Computed values

Crystal; Space group; Case; experimental value; Theory; Remark; Result
Pt2GeSi; Pmc21; +1.2% uniaxial strain along [001]; -; PBEsol; -; "lattice constant a 3.646 Å; lattice constant b 5.980 Å; lattice constant c 5.727 Å; density 13.06 g/cm³; mean distance to the nearest neighbour 2.439 Å; shortest distance from Ge to its first shell of neighbours 2.497 Å"
SnPb2SeTe2; P-3m1; +1.2% uniaxial strain along [11-20]; -; PBE0; -; calculated band gap 1.0 eV
HfZrN2; R-3m; -; -; PBEsol; -; volume 12 Å³ per atom
zinc-blende BP; F-43m; +0.8% biaxial strain in the (001) plane; -; PBE; -; "energy relative to the unstrained cell 1.689 meV/atom; mean in-plane stress, positive in tension 2.966 GPa"
Ta4AlSiC2; Pm; at 20 GPa; -; PBEsol; -; density of states within about 0.2 eV of the Fermi level 0.338 states/eV per atom
WCu; R-3m; -; -; r²SCAN; -; "density of states within about 0.2 eV of the Fermi level 0.590 states/eV per atom; mean Fermi velocity 6.032 10⁵ m/s"
Cs2HgI4; P21; -; -; r²SCAN; doubtful: it includes the strain energy of another functional's geometry; formation energy -1.4 eV per atom
Ba2LaRuO6; P-1; -; -; r²SCAN; -; "lattice constant a 6.025 Å; lattice constant b 6.027 Å; lattice constant c 6.061 Å; density 6.468 g/cm³; mean distance to the nearest neighbour 2.160 Å; shortest distance from Ru to another atom 1.963 Å"
cubic SrHfO3; Pm-3m; -; -; PBE; -; volume 14 Å³ per atom
Li2TaVO6; R3; -; -; PBEsol; -; "density 5.733 g/cm³; mean distance to the nearest neighbour 1.856 Å; lattice constant a 5.043 Å; lattice constant c 13.48 Å; mean distance from the V site to its 6 nearest neighbours 1.899 Å"
rocksalt niobium monocarbide; -; -; volume 11.16 Å³/atom (diffraction); PBE; -; volume 11 Å³ per atom
Mn2STe; R-3m; -; -; PBE; -; "mean Fermi velocity 2.365 10⁵ m/s; largest spin moment on one atom 3.616 μB"
CoZnTe2; R3m; -; -; SevenNet-0 (machine-learned potential); -; formation energy -0.2 eV per atom
MnZn2Bi2O8; P21/c; -; -; r²SCAN; -; net magnetic moment 0.1 μB per atom
Au4Li; R-3m; -; -; PBE; -; volume 17 Å³ per atom
Sn2S3Te; P3m1; -; -; PBE; -; density of states within about 0.2 eV of the Fermi level 0.248 states/eV per atom
InGaAs2; Pmc21; -; -; PBE+D3(BJ)+SOC; doubtful: it includes the strain energy of another functional's geometry; formation energy -0.2 eV per atom
Sr2NiTeO6; I4/m; -; -; PBE; not the ground state; largest spin moment on one atom 1.551 μB
WMoSb2; P-6m2; +1.6% biaxial strain in the (10-10) plane; -; r²SCAN; -; "density of states within about 0.2 eV of the Fermi level 0.448 states/eV per atom; mean Fermi velocity 5.705 10⁵ m/s"
Ca2TiCrO6; P4/mmm; -; -; PBE; -; "lattice constant a 3.829 Å; lattice constant c 7.689 Å; density 4.065 g/cm³; mean distance to the nearest neighbour 2.063 Å"
MgZnSi2O6; Cm; +1% uniaxial strain along [010]; -; optB88-vdW; -; mean electron effective mass 0.39 electron masses
w-BN; P63mc; -; BN (phase not stated): band gap 6.4 eV (300 K, indirect); GW (G0W0 from PBE); -; calculated band gap 6.8 eV
Re3S4Cl; P-1; +3% biaxial strain in the (001) plane; -; PBE+D3(BJ); -; "hole mass (harmonic mean over directions) 0.893 m_e; energy relative to the unstrained cell 13.77 meV/atom; mean in-plane stress, positive in tension 3.414 GPa"
SnSi5C4Ge2; P3m1; +1.5% biaxial strain in the (10-10) plane; -; PBE; doubtful; energy relative to the unstrained cell 5.633 meV/atom
bcc iron; -; -; ordered moment 2.175 μB (α, for Fe, 300 K, spin moment); LAK; -; "density of states at the Fermi level 0.735 states/eV per atom; mean Fermi velocity 5.001 10⁵ m/s; spin polarisation near the Fermi level -67.57 %; largest spin moment on one atom 2.898 μB"
MnCdPI; P3m1; -; -; PBE; -; formation energy -0.1 eV per atom
Fe5Co4Pd; P4/m; -1.6% uniaxial strain along [110]; -; PET-OMat-S (machine-learned potential); -; "energy relative to the unstrained cell 0.655 meV/atom; uniaxial stress, positive in tension -1.067 GPa"
BaPb2S3; P-3m1; -; -; PBEsol; doubtful; hole mass (harmonic mean over directions) 0.285 m_e
InAlN2; Pmn21; +1.5% biaxial strain in the (001) plane; -; PBE; -; "hole mass (harmonic mean over directions) 0.411 m_e; energy relative to the unstrained cell 5.660 meV/atom; mean in-plane stress, positive in tension 4.638 GPa"
AlIn3N4; Cm; -0.75% biaxial strain in the (010) plane; -; HSE06; -; calculated smallest direct gap 1.521 eV
As5SbSe4Te5; Cm; -; -; PBE; doubtful: it includes the strain energy of another functional's geometry; formation energy 0.0 eV per atom
Pb2HfTiO6; P4mm; -; -; HSE06; -; calculated band gap 3.5 eV